Task: estimate the vdW-DF2 result for SrIrIn4 (Pmma).
Answer: ΔHf -0.29 eV per atom

In the lab, Pt5Se4 (P21/c) shows a formation enthalpy of -265.4 kJ/mol (298 K).
Q: What does r2SCAN+SOC give for luberoite (Pt5Se4) (remark: doubtful: it includes the strain energy of another functional's geometry)?
A: The ΔHf is -0.35 eV per atom.

Task: estimate the DFT (r2SCAN) result for Li4Cs4SeS3 (#8).
Answer: ΔHf -1.22 eV per atom

Task: estimate the optB88-vdW result for AuPt2Te3 (#164) (remark: doubtful: it includes the strain energy of another functional's geometry).
Answer: ΔHf -0.14 eV per atom

Task: estimate the N12 result for Mn4FeCo3Al4 (I4mm).
Answer: ΔHf -0.38 eV per atom

Q: What does r2SCAN+D3(BJ) give for TaHf2Se6 (#12)?
A: The ΔHf is -1.30 eV per atom.

Q: What does PET-MAD-S 1.6 (machine-learned potential) give for Sn2Sc3Zr3 (#69)?
A: The ΔHf is -0.44 eV per atom.

Task: estimate the hybrid DFT (HSE06) result for InSc2Y3N6 (#65).
Answer: ΔHf -1.49 eV per atom

Q: What does DFT (r2SCAN) give for Ga4ZnMnO8 (#216)?
A: The ΔHf is -2.07 eV per atom.

Task: estimate the SevenNet-0 (machine-learned potential) result for ilmenite-type MgSnO3 (R-3).
Answer: ΔHf -2.12 eV per atom

Q: What does PET-OMat-S (machine-learned potential) give for CoIrCaSi2 (#119)?
A: The ΔHf is -0.78 eV per atom.

Q: What does DFT (PBEsol) give for In4Ga3As4Sb3 (R3m)?
A: The ΔHf is -0.13 eV per atom.

Task: estimate the DFT (PBEsol) result for Cu2NiBa (#166).
Answer: ΔHf 0.01 eV per atom

Task: estimate the HSE06+D3(BJ) result for a two-dimensional crystal of VSiTe (#129) (1 layer) (remark: doubtful: it includes the strain energy of another functional's geometry).
Answer: ΔHf -0.28 eV per atom

Q: What does DFT (r2SCAN) give for Ru6GaGe (P-6m2)?
A: The ΔHf is 0.10 eV per atom.

Task: estimate the DFT (PBEsol) result for Sn2Pd6Sc (#189).
Answer: ΔHf -0.63 eV per atom

Task: estimate the DFT (PBEsol) result for Cu8Ag (#148).
Answer: ΔHf 0.05 eV per atom

Q: What does vdW-DF-cx give for FeZr6As2 (#189)?
A: The ΔHf is -0.75 eV per atom.

Q: What does hybrid DFT (HSE06) give for In2Ag2AuPd2 (#12) (remark: doubtful: it includes the strain energy of another functional's geometry)?
A: The ΔHf is -0.33 eV per atom.

Task: estimate the r2SCAN+D3(BJ)-ATM+SOC result for a two-dimensional crystal of TiTe2 (#186) (1 layer).
Answer: ΔHf -0.74 eV per atom

Task: estimate the AM05 result for Ca2TaNb3Ru6 (I4mm) (remark: doubtful: it includes the strain energy of another functional's geometry).
Answer: ΔHf -0.17 eV per atom

Task: estimate the hybrid DFT (HSE06) result for Sn2AuNi (#59) (remark: doubtful: it includes the strain energy of another functional's geometry).
Answer: ΔHf -0.15 eV per atom

Task: estimate the PET-MAD-S 1.6+D3(BJ) (machine-learned potential) result for SnCaSeS (#119).
Answer: ΔHf -1.45 eV per atom

Q: What does hybrid DFT (HSE06) give for Bi2CuCs5 (#166)?
A: The ΔHf is -0.36 eV per atom.

Task: estimate the DFT (r2SCAN) result for Zn4Ba2Si3GeO14 (#6).
Answer: ΔHf -2.56 eV per atom

Task: estimate the PET-MAD-S 1.6 (machine-learned potential) result for ZnRaPF (#129).
Answer: ΔHf -2.00 eV per atom

As measured, Cu2GeSe3 (Cc) has a formation enthalpy of -173.9 kJ/mol (powder, 298 K, EMF with a solid Cu+ electrolyte).
Q: What does SevenNet-0+D3(BJ) (machine-learned potential) give for Cu2GeSe3 (Cc)?
A: The ΔHf is -0.21 eV per atom.

Q: What does DFT-LDA give for CdCuCsSe2 (#67)?
A: The ΔHf is -0.64 eV per atom.

Q: What does N12 give for AlZr6N (#148) (remark: doubtful: it includes the strain energy of another functional's geometry)?
A: The ΔHf is -0.51 eV per atom.

Q: What does rev-vdW-DF2 give for Sn3VSe8 (#164)?
A: The ΔHf is -0.38 eV per atom.

Task: estimate the DFT (PBEsol) result for Ge3Si (#122).
Answer: ΔHf 0.01 eV per atom

Task: estimate the r2SCAN+D3(BJ) result for Ga2In4Te3Se3 (#8).
Answer: ΔHf -0.52 eV per atom